Calculations on orthorhombic CoFe₂Ni₃(010) surface in Cmmm (20.9 Å thin film) with r2SCAN meta-GGA yield an average nearest-neighbor distance ⟨dNN⟩ of 2.456 angstrom, a slab thickness between the outermost nuclei of 19.36 angstrom and a minimum interatomic distance of 2.427 angstrom.

With HSE12, we obtain for a neutral carbon interstitial defect (Cᵢ) in orthorhombic Ni₂RhTa in Amm2 (supercell size: 32 atoms) a DOS within ~0.4 eV of EF of 0.229 states/eV per atom.

With DFT (PBEsol), we obtain for a neutral N vacancy (site 1 of 5) in Ga6Al2N5As3 in P1 (32-atom cell, from the pure elements) (remark: doubtful: it relaxed to a cell whose proportions differ from the given one's by over 8%) an E_f of 1.8 eV.

Calculations on a (110) thin film of Au₈Sb (thickness: approx. 13 Å) with HSE06 hybrid DFT yield a DOS within ~0.2 eV of EF of 0.305 states/eV per atom.

Calculations on Pt substituting for Ta in 2H-TaSe2 in P63/mmc (1 in 8) with r2SCAN+rVV10 (remark: doubtful: the cells may differ in a second way, such as a distortion that only some of them made, so their differences needn't come from the stated change) yield a DOS within ~0.4 eV of EF of 0.398 states/eV per atom.

With EAM (force field), we obtain for tetragonal CoPtW₂(100) surface in I4/mmm (3.8 Å thin film) a surface formation energy of 2.4 J m⁻².

Calculations on neutral magnesium on the zinc site (Mg_Zn) (3-fold site) in monoclinic MgScZn₃ in P2₁/m (40-site supercell, all Δμ = 0 relative to the elemental phases) with DFT-LDA (remark: doubtful: it includes the strain energy of another functional's geometry) yield an E_f of 0.8 eV.

Calculations on monoclinic Co₂Fe(001) surface in C2/m (7.9 Å thin film) with PBEsol+DMFT yield a long-time d-shell moment in the paramagnet (maximum over sites) of 2.285 Bohr magnetons and a maximum instantaneous local moment of a d shell of 2.611 Bohr magnetons.

Calculations on monoclinic Cd₄SSe₃TeZn in C2 with SevenNet-0 (machine-learned potential) yield a V/N of 29 A^3/atom.

With r2SCAN+rVV10, we obtain for the (110) surface of Co3Pt2Al in P4/mmm (7.6 Å film) a DOS within ~0.2 eV of EF of 0.594 states/eV per atom, a spin polarization near the Fermi level of -42.25 % and a largest local magnetic moment (spin contribution) of 2.284 Bohr magnetons.

Experimentally, Ga7Te10 (R32) has a formation enthalpy of -958 kJ/mol (relying on a tabulated enthalpy of Ga₂Te₃, at 298 K, by the electromotive force method). With r2SCAN+D3(BJ), we obtain for rhombohedral Ga₇Te₁₀ in R32 (remark: doubtful: it includes the strain energy of another functional's geometry) an E_f of -0.4 eV atom⁻¹.

Calculations on a neutral gold-site vacancy (V_Au) (4-fold site) in tetragonal Al₄Au₃MgSr₂ in P4̄m2 (supercell size: 30 atoms) with BEEF-vdW yield a DOS within ~0.4 eV of EF of 0.508 states/eV per atom.

Calculations on hexagonal Al₃Nb₃Pd₂ in P6̄2m with r2SCAN meta-GGA yield an a-axis length of 7.379 angstrom, a cell length c of 2.861 angstrom, a mass density of 7.046 g/cm3, an average nearest-neighbor distance ⟨dNN⟩ of 2.761 angstrom and an average bond length from Nb to its 12 closest atoms of 2.856 angstrom.

With DFT (PBEsol), we obtain for the (010) surface of Ti2AgAl3 in Cmmm (12.4 Å film) a surface formation energy of 2.0 J m⁻².

With HSE06 hybrid DFT, we obtain for orthorhombic HgS₃Se₂Zn₄(010) surface in Imm2 (7.9 Å thin film) a calculated minimum vertical band gap of 2.473 eV.

With r2SCAN meta-GGA, we obtain for cadmium incorporated on the bismuth sublattice (Cd_Bi) (site 1 of 2) in rhombohedral Bi₂GeMnS₆ in R3 (on 1 of 6 sublattice sites) (remark: not the ground state; doubtful: the run may have ended in a false, metastable or unconverged electronic or spin state) an a-axis length of 6.650 angstrom, a cell length c of 17.36 angstrom and a volume change per atom of -2.866 %.

Calculations on Sc5Ag4Zn in P4/mmm with PET-OMAD-S (machine-learned potential) (remark: without LO-TO splitting) yield a highest optical phonon frequency at Γ of 214 cm^-1.

With SevenNet-l3i5 (machine-learned potential), we obtain for orthorhombic Br₃F₄IRb₄ in Amm2 a shear modulus (VRH average) of 6.34 GPa, a Hill Young's modulus EH of 16.89 GPa, an ω_max(Γ) of the simulation cell of 282.4 cm^-1, an enthalpy of mixing ΔH_mix from the I4/mmm end members RbIF and RbBrF of -5.134 meV/atom, a Voigt-Reuss-Hill Poisson ratio ν_VRH of 0.333 and a vL (polycrystal) of 2.604 km s⁻¹.

With DFT (PBEsol), we obtain for silicon incorporated on the germanium sublattice (Si_Ge) (site 2 of 3) in orthorhombic Ge₅Sn₃ in Fmm2 (on 1 of 20 sublattice sites) a DOS within ~0.4 eV of EF of 0.098 states/eV per atom.

With AM05, we obtain for substitutional antimony (Sb_Cu) in cubic Cu in Fm3̄m (on 1 of 27 sublattice sites) (remark: doubtful: it includes the strain energy of another functional's geometry) a ΔE_sub of 0.6 eV.

With r2SCAN meta-GGA, we obtain for tetragonal AuGaSe₂ in I4̄2m an electron band mass of 0.47 m0.

Calculations on Ga substituting for Ti in ilmenite NiTiO3 in R-3 (1 in 8) with DFT (PBEsol) (remark: not the ground state) yield a ΔE_sub of 4.6 eV.

With DFT (PBEsol), we obtain for Ba2CaCdTi2Se8 in Pm an average bond length from Cd to its 6 closest atoms of 2.976 angstrom and an average bond length from Ca to its 6 closest atoms of 2.999 angstrom.

With N12, we obtain for rhombohedral S₂SeTe₂Zn₅(112̄0) surface in R3m (4.0 Å thin film) (remark: doubtful: it includes the strain energy of another functional's geometry) a surface formation energy of 0.1 J m⁻².